According to r2SCAN+rVV10, C18H16N2 (P21/c, no. 14) has an average volume per atom of 8.8 Å3/atom.

According to DFT (r2SCAN), ScMnNi (Imma, no. 74) has an average volume per atom of 15.0 Å3/atom.

According to r2SCAN+rVV10, C14H12Br2CoO6 (C2/c, no. 15) has an average volume per atom of 10.7 Å3/atom.

According to DFT (r2SCAN), Mg6Sn2Ge (P-3m1, no. 164) has an average volume per atom of 24.3 Å3/atom.

According to DFT (r2SCAN), RhIr4Ga5 (P4/mmm, no. 123) has an average volume per atom of 13.8 Å3/atom.

At the r2SCAN+rVV10 level, InRuF6 (C2/m) shows an average volume per atom of 13.1 Å3/atom.

According to r2SCAN+rVV10, TlGeI2Br (I4cm) has an average volume per atom of 36.6 Å3/atom.

At the DFT (r2SCAN) level, CaSc3Ag4 (P4/mmm, no. 123) shows an average volume per atom of 20.9 Å3/atom.

At the DFT (r2SCAN) level, ordered Ba0.5Sr0.5AlGe (P-3m1, no. 164) shows an average volume per atom of 27.0 Å3/atom.

At the r2SCAN+rVV10 level, LiMg2InTe4 (I-42m, no. 121) shows an average volume per atom of 33.1 Å3/atom.

According to DFT (r2SCAN), SrSiO3 (R-3c, no. 167) has an average volume per atom of 14.8 Å3/atom. Experimentally, SrSiO3 (C2/c) has a volume of 14.87 Å³/atom (293 K, diffraction).

According to r2SCAN+U, LaCoF5 (C2/c, no. 15) has an average volume per atom of 16.4 Å3/atom.

At the DFT (r2SCAN) level, Ca2UPuN4 (P2/m, no. 10) shows an average volume per atom of 15.2 Å3/atom.

At the r2SCAN+rVV10 level, Rb3Sn4Cl12 (Im-3) shows an average volume per atom of 32.7 Å3/atom.

According to DFT (r2SCAN), Nb3Co5 (Cmmm, no. 65) has an average volume per atom of 13.5 Å3/atom.

According to DFT (r2SCAN), SrCu2Al3 (P6/mmm) has an average volume per atom of 17.9 Å3/atom.

According to DFT (r2SCAN), PuAl4 (Imma) has an average volume per atom of 18.8 Å3/atom.

According to DFT (r2SCAN), AlTaO4 (Cmmm) has an average volume per atom of 10.3 Å3/atom. When AlTaO4 (C2/m) is measured, the volume is 11.73 Å³/atom (diffraction).

According to DFT (r2SCAN), Hf2ON2 (C2/m, no. 12) has an average volume per atom of 13.5 Å3/atom.

At the DFT (r2SCAN) level, MnAsO2At (P21/m, no. 11) shows an average volume per atom of 18.8 Å3/atom.

According to r2SCAN+rVV10, C30H34O8 (C2, no. 5) has an average volume per atom of 8.4 Å3/atom.

According to DFT (r2SCAN), La12Mn5C15 (P-62m, no. 189) has an average volume per atom of 17.8 Å3/atom.

At the r2SCAN+U level, Ba3NpO6 (C2/m, no. 12) shows an average volume per atom of 18.4 Å3/atom.

According to DFT (r2SCAN), TiRhGa3 (Pm-3m, no. 221) has an average volume per atom of 15.2 Å3/atom.